crystal; symmetry; system; functional; result; lab value
ordered PbS0.5Se0.5; #2; ordered, space group C2/m; DFT-LDA; "lattice parameter along the a axis 4.208 Å; cell length b 7.282 Å; lattice parameter c 7.292 Å; crystallographic density Dx 8.280 g cm⁻³; average nearest-neighbor distance ⟨dNN⟩ 2.956 Å"; -
TaNbMo3; #8; -; DFT (PBEsol); "lattice parameter along the a axis 10.06 Å; cell length b 3.176 Å; lattice parameter c 7.097 Å; crystallographic density Dx 11.56 g cm⁻³; average nearest-neighbor distance ⟨dNN⟩ 2.734 Å; conventional-cell β 134.7 °"; -
ordered Sn0.5Ge0.125Si0.375; #160; (0001) in-plane biaxial strain of -1%; DFT (PBEsol); "lattice parameter along the a axis 4.182 Å; lattice parameter c 42.52 Å; crystallographic density Dx 4.887 g cm⁻³; average nearest-neighbor distance ⟨dNN⟩ 2.548 Å; minimum first-shell distance around Ge 2.506 Å; longest Ge–X distance (X = first-shell neighbor) 2.646 Å"; -
PtNiGeSi; #6; -; DFT (PBEsol); "lattice parameter along the a axis 5.486 Å; cell length b 3.475 Å; lattice parameter c 5.882 Å; crystallographic density Dx 10.50 g cm⁻³; average nearest-neighbor distance ⟨dNN⟩ 2.357 Å; conventional-cell β 90.41 °"; -
ordered In0.5Ga0.5N; #8; -; DFT (PBE); "lattice parameter along the a axis 12.59 Å; cell length b 3.386 Å; lattice parameter c 8.048 Å; crystallographic density Dx 6.391 g cm⁻³; average nearest-neighbor distance ⟨dNN⟩ 2.019 Å; conventional-cell β 104.9 °"; -
CoNi4Si10; #71; -; DFT (PBE); "lattice parameter along the a axis 3.838 Å; cell length b 5.396 Å; lattice parameter c 19.19 Å; crystallographic density Dx 4.803 g cm⁻³; average nearest-neighbor distance ⟨dNN⟩ 2.329 Å"; -
Ca2NCl; #166; uniaxial strain ε = -2% along [0001]; DFT (PBEsol); "lattice parameter along the a axis 3.627 Å; lattice parameter c 19.19 Å; crystallographic density Dx 2.953 g cm⁻³; average nearest-neighbor distance ⟨dNN⟩ 2.535 Å; minimum first-shell distance around Cl 2.891 Å; longest Cl–X distance (X = first-shell neighbor) 2.891 Å"; unstrained Ca2NCl (R-3m): a = 3.666, c = 19.711 Å
IrSb3; Im-3; -0.8% uniaxial strain along [111]; r2SCAN meta-GGA; "lattice parameter along the a axis 9.316 Å; crystallographic density Dx 9.160 g cm⁻³; average nearest-neighbor distance ⟨dNN⟩ 2.630 Å; minimum first-shell distance around Ir 2.628 Å; longest Ir–X distance (X = first-shell neighbor) 2.635 Å; mean transverse strain ε_trans 0.212 %"; unstrained IrSb3 (skutterudite, Im-3): a = 9.253 Å (298 K), density = 9.35 g/cm³
NiZnSn8; #21; (100) in-plane biaxial strain of +1.5%; DFT (PBE); "lattice parameter along the a axis 6.390 Å; cell length b 12.06 Å; lattice parameter c 6.575 Å; crystallographic density Dx 7.040 g cm⁻³; average nearest-neighbor distance ⟨dNN⟩ 2.769 Å; minimum first-shell distance around Zn 2.917 Å"; -
SrTiO3; Amm2; +1.5% uniaxial strain along [001]; DFT (PBE); "lattice parameter along the a axis 3.912 Å; cell length b 5.592 Å; lattice parameter c 5.696 Å; crystallographic density Dx 4.890 g cm⁻³; average nearest-neighbor distance ⟨dNN⟩ 2.051 Å; minimum first-shell distance around Sr 2.674 Å"; unstrained SrTiO3 (Pm-3m): density = 5.13 g/cm³ (specific gravity)
smithsonite (ZnCO3); -; (0001) in-plane biaxial strain of +0.75%; DFT (PBEsol); "lattice parameter along the a axis 4.700 Å; lattice parameter c 14.77 Å; crystallographic density Dx 4.422 g cm⁻³; average nearest-neighbor distance ⟨dNN⟩ 1.459 Å; minimum first-shell distance around Zn 2.114 Å; longest Zn–X distance (X = first-shell neighbor) 2.114 Å"; "unstrained ZnCO3 (calcite type (smithsonite), R-3c): a = 4.653, c = 15.025 Å (299 K, X-ray diffraction); unstrained ZnCO3 (trigonal, R-3c): density = 4398 kg/m³ (298 K)"
BaAl4; #139; -; r2SCAN meta-GGA; "lattice parameter along the a axis 4.567 Å; lattice parameter c 11.30 Å; crystallographic density Dx 3.454 g cm⁻³; average nearest-neighbor distance ⟨dNN⟩ 2.868 Å"; a = 4.54, c = 11.16 Å (body-centred tetragonal), density = 3.54 g/cm³ (X-ray density)
HfSnSe2S2; -; sheet, +1.6% uniaxial strain in its plane, at right angles to a shortest lattice vector; DFT (PBE); "lattice parameter along the a axis 3.706 Å; cell length b 6.714 Å; average nearest-neighbor distance ⟨dNN⟩ 2.581 Å; vertical distance between the top and bottom atoms 3.076 Å; minimum first-shell distance around Hf 2.481 Å; longest Hf–X distance (X = first-shell neighbor) 2.790 Å"; -
MoAsI; #62; external pressure of 2 GPa; PBE+D3(BJ); "lattice parameter along the a axis 6.270 Å; cell length b 3.388 Å; lattice parameter c 12.16 Å; crystallographic density Dx 7.658 g cm⁻³; average nearest-neighbor distance ⟨dNN⟩ 2.615 Å; minimum first-shell distance around Mo 2.568 Å"; -
ordered Hf0.5Ti0.5C; #12; (100) in-plane biaxial strain of +1.2%; r2SCAN meta-GGA; "lattice parameter along the a axis 10.48 Å; cell length b 3.222 Å; lattice parameter c 5.570 Å; crystallographic density Dx 8.982 g cm⁻³; average nearest-neighbor distance ⟨dNN⟩ 2.224 Å; minimum first-shell distance around C 2.198 Å"; -
SnGeSeTe; #160; uniaxial strain ε = +1% along [0001]; DFT (PBE); "lattice parameter along the a axis 4.239 Å; lattice parameter c 22.02 Å; crystallographic density Dx 5.786 g cm⁻³; average nearest-neighbor distance ⟨dNN⟩ 2.863 Å; minimum first-shell distance around Sn 2.860 Å; longest Sn–X distance (X = first-shell neighbor) 2.860 Å"; -
TiMo2NbS8; #156; -; PBE+D3(BJ); "lattice parameter along the a axis 3.221 Å; lattice parameter c 23.80 Å; crystallographic density Dx 4.575 g cm⁻³; average nearest-neighbor distance ⟨dNN⟩ 2.419 Å; minimum first-shell distance around Ti 2.399 Å; longest Ti–X distance (X = first-shell neighbor) 2.408 Å"; -
In2BAs3; #156; uniaxial strain ε = +0.5% along [0001]; DFT (PBEsol); "lattice parameter along the a axis 3.989 Å; lattice parameter c 10.09 Å; crystallographic density Dx 5.558 g cm⁻³; average nearest-neighbor distance ⟨dNN⟩ 2.358 Å; minimum first-shell distance around In 2.554 Å; longest In–X distance (X = first-shell neighbor) 2.628 Å"; -
NaSbSSe; #160; -; DFT (PBE); "lattice parameter along the a axis 4.065 Å; lattice parameter c 20.83 Å; crystallographic density Dx 4.274 g cm⁻³; average nearest-neighbor distance ⟨dNN⟩ 2.856 Å"; -
ZrNi5; #216; -; DFT-LDA; "lattice parameter along the a axis 6.540 Å; crystallographic density Dx 9.134 g cm⁻³; average nearest-neighbor distance ⟨dNN⟩ 2.432 Å"; a = 6.72 Å
NbWTe4; #187; uniaxial strain ε = +1.2% along [1-100]; rev-vdW-DF2; "lattice parameter along the a axis 3.631 Å; lattice parameter c 13.84 Å; crystallographic density Dx 8.332 g cm⁻³; average nearest-neighbor distance ⟨dNN⟩ 2.770 Å; minimum first-shell distance around Nb 2.792 Å; longest Nb–X distance (X = first-shell neighbor) 2.801 Å"; -
ordered Ta1.5Nb1.5Ge; #155; uniaxial strain ε = -0.75% along [0001]; DFT (PBEsol); "lattice parameter along the a axis 7.247 Å; lattice parameter c 8.786 Å; crystallographic density Dx 12.05 g cm⁻³; average nearest-neighbor distance ⟨dNN⟩ 2.627 Å; minimum first-shell distance around Nb 2.554 Å; longest Nb–X distance (X = first-shell neighbor) 3.162 Å"; -
NbWMo2; #10; -; DFT (PBE); "lattice parameter along the a axis 2.772 Å; cell length b 4.508 Å; lattice parameter c 5.321 Å; crystallographic density Dx 11.88 g cm⁻³; average nearest-neighbor distance ⟨dNN⟩ 2.761 Å; conventional-cell β 99.74 °"; -
InGa2AlSb4; #25; external pressure of 4 GPa; r2SCAN meta-GGA; "lattice parameter along the a axis 4.318 Å; cell length b 4.323 Å; lattice parameter c 12.23 Å; crystallographic density Dx 5.589 g cm⁻³; average nearest-neighbor distance ⟨dNN⟩ 2.629 Å; minimum first-shell distance around Ga 2.608 Å"; -
RbSr2V3O10; #123; -; PBE+U; "lattice parameter along the a axis 3.764 Å; lattice parameter c 15.10 Å"; -
Sb; -; ultrathin sheet; DFT (PBEsol); "lattice parameter along the a axis 4.338 Å; cell length b 4.660 Å; average nearest-neighbor distance ⟨dNN⟩ 2.826 Å; vertical distance between the top and bottom atoms 2.802 Å"; -
monoclinic RbTaO3; -; uniaxial strain ε = +3.6% along [010]; DFT (PBEsol); "lattice parameter along the a axis 9.496 Å; cell length b 8.822 Å; lattice parameter c 8.041 Å; crystallographic density Dx 6.226 g cm⁻³; average nearest-neighbor distance ⟨dNN⟩ 2.094 Å; minimum first-shell distance around O 1.823 Å"; RbTaO3 (C2/m): a = 9.589, b = 8.505, c = 8.135 Å (X-ray diffraction, on the paper's own axes)
Ga2ScB3N6; #146; external pressure of 3 GPa; rev-vdW-DF2; "lattice parameter along the a axis 4.951 Å; lattice parameter c 17.72 Å; crystallographic density Dx 3.984 g cm⁻³; average nearest-neighbor distance ⟨dNN⟩ 1.579 Å; mean bond length between the Sc site and its 3 nearest neighbours 2.114 Å"; -
HfTiI8; P2; -1% uniaxial strain along [010]; PBE+D3(BJ); "lattice parameter along the a axis 6.913 Å; cell length b 8.158 Å; lattice parameter c 7.081 Å; crystallographic density Dx 5.441 g cm⁻³; average nearest-neighbor distance ⟨dNN⟩ 2.713 Å; minimum first-shell distance around I 2.582 Å"; -
Mg23Eu6C; #225; -; PBE+U; lattice parameter along the a axis 14.71 Å; -
ordered Sc0.75Al0.25N; #65; (001) in-plane biaxial strain of +1.6%; DFT (PBEsol); "lattice parameter along the a axis 6.273 Å; cell length b 8.944 Å; lattice parameter c 3.077 Å; crystallographic density Dx 4.191 g cm⁻³; average nearest-neighbor distance ⟨dNN⟩ 2.179 Å; minimum first-shell distance around Sc 2.197 Å"; -
WP2; #12; uniaxial strain ε = -0.75% along [100]; DFT (PBEsol); "lattice parameter along the a axis 8.398 Å; cell length b 3.153 Å; lattice parameter c 7.457 Å; crystallographic density Dx 9.458 g cm⁻³; average nearest-neighbor distance ⟨dNN⟩ 2.373 Å; minimum first-shell distance around P 2.179 Å"; "WP2 (alpha, monoclinic OsGe2-type, C2/m): a = 8.49, b = 3.162, c = 7.456 Å (single crystal, single-crystal X-ray diffraction, on the paper's own axes); unstrained WP2 (α, C2/m): density = 9.3 g/cm³"